First-principles data

## AsB2Sb (R3m, #160)
DFT-PBEsol results
effective mass of electrons: 0.30 m_e

## antiperovskite BiCa3N
DFT-PBE results
atomic volume: 23.7 Å³/atom
observed: volume 23.36 Å³/atom (diffraction)